When hexagonal Pt5La (P6/mmm) (+1.5% equibiaxial strain in (0001)) is calculated with GGA-PBEsol, the volume is 19 Å³/atom. In the lab, unstrained Pt5La (P6/mmm) shows a volume of 18.42 Å³/atom (diffraction). We ran PW91+U on tetragonal CoCaO2 (P4/mmm) and found that its net magnetic moment is 0.7 μB/atom. We ran r²SCAN on tetragonal VCeO4 (I41/amd) (remark: doubtful) and found that its density of states within about 0.4 eV of the Fermi level is 0.612 states/eV per atom and its spin polarisation near the Fermi level is 92.22 %. When trigonal Al2Ga3InN6 (P3m1) (-1.2% equibiaxial strain in (0001)) is calculated with PET-MAD-S 1.6 (machine-learned potential), the energy relative to the unstrained cell is 4.257 meV/atom and the mean in-plane stress, positive in tension is -4.918 GPa.